Calculated properties

compound & symmetry & case & measured & method & calculated band gap [eV] \\
\hline
BiCa4Te2Br & I4/mmm & - & - & GW (G₀W₀@HSE06) & 2.4 \\
SnPt2Ir & P4/mmm & - & - & MVS & 0.0 \\
VMo & Imma & - & - & PBEsol & 0.0 \\
InYSbAsO8 & I-4m2 & - & - & r2SCAN+D3(BJ)-ATM+SOC & 2.4 \\
TiHf2Te6 & P-3m1 & biaxial ε_∥ = +2%, (0001) plane & - & optB88-vdW & 0.0 \\
AgGa2S3I & Cm & - & - & HSE06 & 2.1 \\
Pb3CdSe2STe & Cm & - & - & HSE06 & 1.6 \\
Nb4CSb2P & P-3m1 & using the Zr4CSb2P cell parameters & - & LAK & 0.0 \\
MgAs2O6 & C2/m & - & - & HSE12s+SOC & 5.3 \\
Au4SnSiBi4 & Pm & -0.75% biaxial strain in the (001) plane & - & HSE06 & 0.0 \\
AuSeCl & P-1 & - & - & HSE06+D3(BJ) & 1.2 \\
Na2PtS2 & Cmc21 & - & - & TASK & 1.8 \\
Ir2TaB4 & Immm & using the TaCo2B4 cell parameters & - & rVV10 & 0.0 \\
Bi3AsTe6 & R3m & - & - & GW (G₀W₀@HSE06) & 0.6 \\
Al3CuNiIr & P4mm & - & - & r2SCAN+rVV10 & 0.0 \\
YInO3 & Pnma & +1.5% biaxial strain in the (001) plane & unstrained YInO3 (P63cm): band gap 3.8 eV (powder, diffuse reflectance edge) & r2SCAN & 3.3 \\